Calculated properties

Ba3SrAu2O [C2/m], +1% uniaxial strain along [010] / TASK / DOS near E_F (about ±0.2 eV) 0.699 states/eV per atom
rhombohedral GaAlAu2O4 [R-3m] / HSE06 / calculated bandgap 1.4 eV
Co6SiSb [P4/mmm] / LDA / DOS near E_F (about ±0.2 eV) 1.456 states/eV per atom / spin polarization ratio near the Fermi energy -30.22 % / highest spin magnetic moment among all atomic sites 0.510 μB / magnetocrystalline anisotropy energy (positive for an easy axis) 0.016 meV atom⁻¹ / magnetocrystalline anisotropy energy density (positive for an easy axis) 0.224 MJ/m³ / orbital moment m_orb of the most strongly magnetic element 0.016 μB
monoclinic GaAu3Mn [P21/m] / SevenNet-0 (machine-learned potential) (remark: without LO-TO splitting) / highest phonon wavenumber at q = 0 (without LO–TO splitting) 157 1/cm
hexagonal MgS (magnesium monosulfide) [P63mc] / PBEsol / crystallographic density D_x 2.077 g cm⁻³ / avg. NN distance r_NN 2.445 Å / a 4.003 Å / unit cell dimension c 19.48 Å / average nearest-neighbor distance at the 4-coordinate Mg site 2.446 Å; vs measured: MgS (Fm-3m): density 2.68 g/cm³ (pycnometry)
orthorhombic CO2 (carbon dioxide) [Cmce], at 2 GPa / LDA / m_h* (harmonic average over directions) 1.984 m0
CoPtPd2 [I-4m2] / r2SCAN / magnetic moment per atom 0.8 μB per atom
B2 PdMn [Pm-3m], -3% biaxial strain in the (111) plane, other dimensions held / PBEsol (remark: not the ground state) / magnetic moment per atom 2.1 μB per atom
tetragonal Al4NiCo5Nb2 [I4/mmm] / r2SCAN / crystallographic density D_x 7.348 g cm⁻³ / avg. NN distance r_NN 2.468 Å / a 3.933 Å / unit cell dimension c 18.91 Å / average nearest-neighbor distance at the 12-coordinate Nb site 2.718 Å
trigonal Ni2CoW2Si4 [P3m1] / PBEsol / bulk modulus B 200 GPa
AuSnSb [F-43m] / PBEsol+D3(BJ) (remark: doubtful: it includes the strain energy of another functional's geometry) / energy relative to the P-43m phase 4.24 meV atom⁻¹
Ni2Te [P63/mmc] / SevenNet-l3i5 (machine-learned potential) / atomic volume 16 Å³ per atom
orthorhombic Ru4SiGe [Pmc21] / r2SCAN / atomic volume 13 Å³ per atom
Pb2Mg2SeTe3 [P-4m2] / LAK / atomic volume 39 Å³ per atom
orthorhombic CuY [Cmcm] / PET-OMat-S (machine-learned potential) / formation energy -0.3 eV per atom; vs measured: CuY (Pm-3m): formation enthalpy -39 kJ/mol
Mn2FePtNi2 [P4mm] / WC (remark: doubtful: it includes the strain energy of another functional's geometry) / formation energy 0.0 eV per atom
monoclinic La2Sr3BaO6 [C2] / r2SCAN (remark: doubtful: it includes the strain energy of another functional's geometry) / formation energy -3.0 eV per atom
BeAg2SnTe4 [P1] / r2SCAN / crystallographic density D_x 5.814 g cm⁻³ / avg. NN distance r_NN 2.605 Å / a 7.641 Å / lattice parameter b 7.689 Å / unit cell dimension c 8.828 Å
cubic Pt6Ti2B [Fm-3m] / r2SCAN / reflectivity R(λ = 589 nm) 59.37 % / index of refraction at 589 nm 4.347 / imaginary part of the refractive index at 589 nm 3.769 / index of refraction at 193 nm 1.507 / imaginary part of the refractive index at 193 nm 1.878
cubic ZnFe3 [Fm-3m] / r2SCAN / DOS near E_F (about ±0.2 eV) 0.420 states/eV per atom / mean Fermi speed 4.855 10⁵ m/s / spin polarization ratio near the Fermi energy -26.15 % / highest spin magnetic moment among all atomic sites 2.872 μB
rhombohedral Cd4SSe2Te [R3m] / PET-MAD-S 1.6 (machine-learned potential) / lowest zone-centre optic mode frequency (negative when imaginary) 28.47 1/cm
cubic InNi3 [Pm-3m], spins ferromagnetic / WC / DOS near E_F (about ±0.4 eV) 1.182 states/eV per atom / spin polarization ratio near the Fermi energy -24.54 % / highest spin magnetic moment among all atomic sites 0.228 μB
Hf2NbGa [Cmcm] / optPBE-vdW (remark: doubtful: it includes the strain energy of another functional's geometry) / formation energy -0.2 eV per atom
tetragonal Ce2AsCl2I [P4mm], +2% uniaxial strain along [001] / LAK / magnetic moment per atom 0.3 μB per atom